Computed values

BiSe₂ (bismuth selenide) [C2/m]
functional: HSE06 with spin-orbit coupling where it matters, averaged at 300 K
HSE06 mean hole effective mass m_h*: 0.29 m_e

DyPaO₄ (dysprosium protactinium oxide) [P4/mmm]
functional: Boltzmann equation in the hybrid HSE06
coherence (tunnelling) conductivity normalised to total κ_L at 300 K (HSE06 + BTE): 4.94 %
κ_L anisotropy (max/min) at 300 K from the HSE06 phonon BTE: 1.25
phonon thermal conductivity κ_ph at 300 K in the direction of poorest heat conduction, calculated with HSE06: 8.80 W/(m·K)
HSE06-BTE average phonon linewidth normalized by frequency at 300 K: 2.84 %
average κ_L at 300 K (HSE06, BTE): 10.31 W/(m·K)

YRh3Si2 [Imma], (011) surface
functional: r²SCAN
E_vac − E_F: 3.11 eV

Zr6N [R-3]
functional: r²SCAN
G: 49 GPa
tensile modulus: 129 GPa

Hf-Pt-Al compound Hf₆PtAl₂ [P-62m]
functional: r²SCAN
theoretical band gap: 0.00 eV

K₃MnO₃ (potassium manganese oxide) [P2₁/c]
functional: HSE06, on the structure from r²SCAN
optical permittivity ε_opt: 2.88

ordered Mg₀.₅Cd₀.₅Te [P-4m2]
functional: r²SCAN
r2SCAN-BTE κ_l ∥ a at 300 K: 6.21 W/(m·K)
component of the lattice thermal conductivity tensor along b at 300 K (DFT-r2SCAN, BTE): 6.21 W/(m·K)
κ_ph ∥ c (300 K, BTE, r2SCAN): 5.38 W/(m·K)
phonon MFP at 50% of cumulative κ_L at 300 K from the Boltzmann transport equation with r2SCAN: 109.1 nm
direction-averaged phonon thermal conductivity of the isotopically pure crystal at 300 K from the Boltzmann transport equation with r2SCAN: 6.08 W/(m·K)
4-phonon to total scattering rate ratio for heat-carrying modes (phonon BTE, r2SCAN, 300 K): 21.6 %

CaCuAs₂ (calcium copper arsenide) [Pnma]
functional: phonons alone in r²SCAN, at 300 K
electron mean free path λ at 300 K (r2SCAN): 3.5 nm

Th₂Ir₆B (thorium iridium boride) [Fm-3m]
functional: Eliashberg theory (on r²SCAN's linear response, with PBEsol's spin-orbit correction)
Sommerfeld coefficient γ (r2SCAN, SOC-corrected where applicable): 18.68 mJ/(mol K²)
anisotropic Eliashberg T_c (r2SCAN, with any spin-orbit correction): 0.5 K
r2SCAN e-ph coupling parameter λ (incl. SOC correction, if any): 0.42
r2SCAN-based isotropic Migdal–Eliashberg critical temperature corrected for spin-orbit interaction where applicable: 0.4 K
intrinsic London penetration depth from r²SCAN, with any correction for spin-orbit coupling: 52 nm
ξ_clean (r²SCAN, incl. spin-orbit coupling correction, if any): 1110 nm

Sr-In-Sn compound Sr₃In₈Sn₃ [Immm]
functional: r²SCAN+rVV10, with independent particles
imaginary refractive index k of the film at 193 nm: 1.85
thin-film refractive index (n) at λ = 193 nm: 0.47

Lu3Ga5O12 [Ia-3d]
functional: r²SCAN
energy of the next band above the CBM at the same k-point, relative to the CBM: 1.59 eV
minimum VB1–VB2 splitting over states near the VBM: 0.00 eV
effective hole mass m_h* along the direction of smallest mass: 5.31 m_e
hole effective mass in the heaviest direction: 5.31 m_e
abs(E_v↑ − E_v↓): 0.00 eV
energy separation between the highest and second-highest valence bands at the VBM k-point: 0.00 eV

LaNb₇O₁₂ (lanthanum niobium oxide) [P2₁/c]
functional: r²SCAN
phonon MFP at 50% of cumulative κ_L at 300 K from the Boltzmann transport equation with r2SCAN: 43.0 nm
4-phonon to total scattering rate ratio for heat-carrying modes (phonon BTE, r2SCAN, 300 K): 4.6 %

Tb-Co-Ga compound Tb₂CoGa₈ [P4/mmm]
functional: GGA-PBEsol
heat of formation: -0.54 eV atom⁻¹

Ag₂HgSnTe₄ (silver mercury tin telluride) [I-4], temperature: 300
functional: r²SCAN+rVV10
4-phonon to total scattering rate ratio for heat-carrying modes (phonon BTE, r2SCAN, 300 K): 36.1 %
phonon MFP at 50% of cumulative κ_L at 300 K from the Boltzmann transport equation with r2SCAN: 19.1 nm

CaSn₂As₂ (calcium tin arsenide) [R-3m], (0001)-oriented surface
functional: r²SCAN+rVV10
surface energy: 0.34 J/m^2

Ag₂P₃ (silver phosphide) [C2/m], (001)-oriented surface
functional: r²SCAN
surface energy: 0.71 J/m^2

Ru5Rh3 [Pmm2], (021) surface
functional: r²SCAN+rVV10
surface energy: 3.26 J/m^2

Zr-Rh compound Zr₃Rh₅ [Cmcm], (001)-oriented surface
functional: r²SCAN
surface energy: 2.12 J/m^2

InPF₆ [R-3]
functional: HSE
theoretical band gap: 5.77 eV

Hf2TaMn3 [P63/mmc], double counting: fixed, bands: r2scan, kelvin: 600
functional: r²SCAN+DMFT at 600 K with a fixed double counting
remark: with mostly assumed scattering
κ_el (DMFT, PM phase, T = 600 K): 21.4 W/(m·K)

Ca₃Mo₂O₇ (calcium molybdenum oxide) [Cc]
functional: Boltzmann equation in r²SCAN+U+rVV10
κ_C/(κ_P + κ_C) at T = 300 K (r2SCAN+U phonon BTE): 13.00 %
average phonon linewidth-to-frequency ratio at 300 K from the Boltzmann transport equation with r2SCAN+U: 1.80 %

hexagonal Li₂O₂ [P6₃/mmc], temperature: 300
functional: Boltzmann equation in the hybrid HSE06
average κ_L at 300 K (HSE06, BTE): 4.97 W/(m·K)
min. principal κ_L (300 K, BTE, HSE06): 4.41 W/(m·K)
κ_L anisotropy (max/min) at 300 K from the HSE06 phonon BTE: 1.19
HSE06-BTE average phonon linewidth normalized by frequency at 300 K: 5.28 %
coherence (tunnelling) conductivity normalised to total κ_L at 300 K (HSE06 + BTE): 12.56 %

anti-CdI2-type Ta₂C
functional: r²SCAN
cell volume per atom: 13.8 A^3/atom
measured: volume 13.77 Å³/atom (293 K, diffraction)

Hf3GeO8 [I-42m]
functional: HSE
theoretical smallest direct gap: 6.59 eV
theoretical band gap with SOC: 6.39 eV

Sc-Ag compound Sc₂Ag₃ [I4/mmm]
functional: r²SCAN
bulk modulus: 94 GPa

BaMg₂P₂ (barium magnesium phosphide) [P-3m1]
functional: r²SCAN+rVV10
r2SCAN-BTE κ_l ∥ a at 300 K: 7.45 W/(m·K)
component of the lattice thermal conductivity tensor along b at 300 K (DFT-r2SCAN, BTE): 7.45 W/(m·K)
κ_ph ∥ c (300 K, BTE, r2SCAN): 5.65 W/(m·K)
phonon MFP at 50% of cumulative κ_L at 300 K from the Boltzmann transport equation with r2SCAN: 54.1 nm
direction-averaged phonon thermal conductivity of the isotopically pure crystal at 300 K from the Boltzmann transport equation with r2SCAN: 6.96 W/(m·K)
4-phonon to total scattering rate ratio for heat-carrying modes (phonon BTE, r2SCAN, 300 K): 4.0 %

antifluorite K₂Te
functional: r²SCAN
largest principal value of the r2SCAN BTE lattice thermal conductivity tensor at 300 K: 2.52 W/(m·K)

CdIn4As4Se [R3m]
functional: TASK
theoretical TASK lowest direct band gap minus fundamental band gap: 0.00 eV

K₂Nb₅O₉ (potassium niobium oxide) [P4/mmm]
functional: r²SCAN
bulk modulus: 197 GPa

CsCl-type LaZn
functional: r²SCAN
density: 6.42 g/cm³
decomposition energy (negative if stable): -10 meV atom⁻¹
cohesive energy (E_coh): 3.03 eV atom⁻¹
DOS at E_F: 0.98 per eV per atom

Cd₃BeTe₄ (cadmium beryllium telluride) [P-43m], (110)-oriented surface
functional: r²SCAN+rVV10
surface energy: 0.39 J/m^2

ThHf₄N₆ (thorium hafnium nitride) [Cmcm]
functional: r²SCAN+rVV10
heat of formation: -2.00 eV atom⁻¹